{"compound": "γ-InSe", "space_group": "R3m, No. 160", "method": "r2SCAN+rVV10", "cell parameter a [Å]": 4.023, "unit cell dimension c [Å]": 25.25, "observed": "a = 4.002, c = 24.961 Å (γ, single crystal)"}
{"compound": "4H-ZnS", "system": "vanadium-on-Zn substitution (site 2 of 2), 1 out of 16", "method": "DFT (r2SCAN)", "cell parameter a [Å]": 3.822, "unit cell dimension c [Å]": 12.46, "doped-site bond distance d_avg, averaged over the 4 nearest neighbours [Å]": 2.378, "ΔV_atom/V_atom [%]": 0.675}
{"compound": "Cs2As3", "space_group": "Fmmm", "system": "Si substituting for As (site 2 of 2), 1 in 18", "method": "hybrid DFT (HSE06)", "cell parameter a [Å]": 9.876, "unit-cell edge length b [Å]": 10.47, "unit cell dimension c [Å]": 15.95, "doped-site bond distance d_avg, averaged over the 2 nearest neighbours [Å]": 2.303, "ΔV_atom/V_atom [%]": 0.198}
{"compound": "ZrTe2", "space_group": "C2/m, No. 12", "method": "r2SCAN+D3(BJ)", "cell parameter a [Å]": 6.900, "unit-cell edge length b [Å]": 3.985, "unit cell dimension c [Å]": 7.347}
{"compound": "Ba2LaTaO6", "space_group": "C2/m, No. 12", "system": "Rb-on-Ba substitution, dopant: Rb, 8.33%", "method": "DFT (r2SCAN)", "cell parameter a [Å]": 10.55, "unit-cell edge length b [Å]": 6.103, "unit cell dimension c [Å]": 6.166, "doped-site bond distance d_avg, averaged over the 5 nearest neighbours [Å]": 2.977, "ΔV_atom/V_atom [%]": 0.277}
{"compound": "PtAuCuIn", "space_group": "I-4m2, No. 119", "system": "Mn-on-Pt substitution, 1 out of 8", "method": "DFT (r2SCAN)", "cell parameter a [Å]": 4.022, "unit cell dimension c [Å]": 7.964, "doped-site bond distance d_avg, averaged over the 12 nearest neighbours [Å]": 2.828, "ΔV_atom/V_atom [%]": 0.357}
{"compound": "ordered SnSe1.5Te0.5", "space_group": "Pm, No. 6", "system": "Sb-on-Sn substitution (next to 5 Se and 1 Te), 1 out of 8", "method": "r2SCAN+D3(BJ)", "cell parameter a [Å]": 6.335, "unit-cell edge length b [Å]": 3.923, "unit cell dimension c [Å]": 6.735, "doped-site bond distance d_avg, averaged over the 6 nearest neighbours [Å]": 2.811, "ΔV_atom/V_atom [%]": -0.176}
{"compound": "YSc5N6", "space_group": "P4/mmm, No. 123", "system": "Pb-on-Sc substitution (site 2 of 3), 1 out of 20", "method": "DFT (r2SCAN)", "cell parameter a [Å]": 3.253, "unit cell dimension c [Å]": 13.71, "doped-site bond distance d_avg, averaged over the 6 nearest neighbours [Å]": 2.331, "ΔV_atom/V_atom [%]": 0.759}
{"compound": "RbBr4", "space_group": "P1, No. 1", "method": "DFT (r2SCAN)", "cell parameter a [Å]": 5.735, "unit-cell edge length b [Å]": 7.415, "unit cell dimension c [Å]": 9.292}
{"compound": "Np2Pd2In", "space_group": "P4/mbm, No. 127", "method": "DFT-PBEsol", "remark": "not the ground state", "cell parameter a [Å]": 7.507, "unit cell dimension c [Å]": 3.770}
{"compound": "Ca3TaNb3N8", "space_group": "R-3m", "method": "DFT (r2SCAN)", "cell parameter a [Å]": 6.260, "unit cell dimension c [Å]": 16.85}
{"compound": "MgGaAlO4", "space_group": "Cm, No. 8", "method": "hybrid DFT (HSE06)", "cell parameter a [Å]": 10.02, "unit-cell edge length b [Å]": 5.800, "unit cell dimension c [Å]": 5.798}
{"compound": "YNiIn2", "space_group": "Cmcm, No. 63", "system": "Zn-on-Ni substitution, 1 out of 8", "method": "DFT (r2SCAN)", "cell parameter a [Å]": 4.358, "unit-cell edge length b [Å]": 10.50, "unit cell dimension c [Å]": 7.264, "doped-site bond distance d_avg, averaged over the 9 nearest neighbours [Å]": 2.909, "ΔV_atom/V_atom [%]": 0.908}
{"compound": "Bi2Sb4STe8", "space_group": "P1, No. 1", "system": "As-on-Bi substitution (next to 2 S and 4 Te), 1 out of 4", "method": "r2SCAN+D3(BJ)", "cell parameter a [Å]": 4.283, "unit-cell edge length b [Å]": 10.62, "unit cell dimension c [Å]": 11.24, "doped-site bond distance d_avg, averaged over the 6 nearest neighbours [Å]": 3.049, "ΔV_atom/V_atom [%]": -0.481}
{"compound": "Zr2Co12P7", "space_group": "P-6, No. 174", "system": "Se-on-P substitution (site 1 of 3), 1 out of 14", "method": "DFT-PBEsol", "cell parameter a [Å]": 8.866, "unit cell dimension c [Å]": 3.494, "doped-site bond distance d_avg, averaged over the 3 nearest neighbours [Å]": 2.190, "ΔV_atom/V_atom [%]": 1.134}
{"compound": "ordered Zr0.5Ti0.5Se2", "space_group": "P2/m, No. 10", "system": "Sb-on-Ti substitution, 1 out of 4", "method": "r2SCAN+D3(BJ)", "cell parameter a [Å]": 6.056, "unit-cell edge length b [Å]": 3.726, "unit cell dimension c [Å]": 6.455, "doped-site bond distance d_avg, averaged over the 6 nearest neighbours [Å]": 2.749, "ΔV_atom/V_atom [%]": 2.452}
{"compound": "Cu2ZnSnSe3Te", "space_group": "Cm, No. 8", "method": "DFT (r2SCAN)", "cell parameter a [Å]": 8.232, "unit-cell edge length b [Å]": 8.172, "unit cell dimension c [Å]": 7.110}
{"compound": "NaAgN2O4", "space_group": "Fdd2, No. 43", "method": "DFT (r2SCAN)", "cell parameter a [Å]": 7.417, "unit-cell edge length b [Å]": 11.02, "unit cell dimension c [Å]": 10.59, "observed": "a = 7.913, b = 10.857, c = 10.721 Å (diffraction, on the paper's own axes)"}
{"compound": "4H-Ge", "system": "substitutional Re (site 2 of 2), 1 out of 32", "method": "DFT (r2SCAN)", "cell parameter a [Å]": 4.000, "unit cell dimension c [Å]": 13.17, "doped-site bond distance d_avg, averaged over the 4 nearest neighbours [Å]": 2.410}
{"compound": "Pt2Al", "space_group": "Fm-3m, No. 225", "method": "DFT (r2SCAN)", "cell parameter a [Å]": 5.776}
{"compound": "Tl2Hg3Se4", "space_group": "C2/c", "system": "In substituting for Tl, 1 in 8", "method": "DFT (r2SCAN)", "cell parameter a [Å]": 12.24, "unit-cell edge length b [Å]": 6.959, "unit cell dimension c [Å]": 13.65, "doped-site bond distance d_avg, averaged over the 3 nearest neighbours [Å]": 3.027, "ΔV_atom/V_atom [%]": -0.428}
{"compound": "Mg8YZn4", "space_group": "I4/mmm, No. 139", "method": "DFT (r2SCAN)", "cell parameter a [Å]": 9.740, "unit cell dimension c [Å]": 5.409}
{"compound": "Ca2LaAl9", "space_group": "R-3m", "system": "Sr substituting for Ca, 1 in 8", "method": "DFT (r2SCAN)", "cell parameter a [Å]": 5.667, "unit cell dimension c [Å]": 26.71, "doped-site bond distance d_avg, averaged over the 16 nearest neighbours [Å]": 3.397, "ΔV_atom/V_atom [%]": 0.692}
{"compound": "InTeS", "space_group": "Cmcm, No. 63", "system": "Bi-on-Te substitution, 1 out of 12", "method": "DFT (r2SCAN)", "cell parameter a [Å]": 3.999, "unit-cell edge length b [Å]": 14.41, "unit cell dimension c [Å]": 5.615, "doped-site bond distance d_avg, averaged over the 4 nearest neighbours [Å]": 2.947, "ΔV_atom/V_atom [%]": 0.888}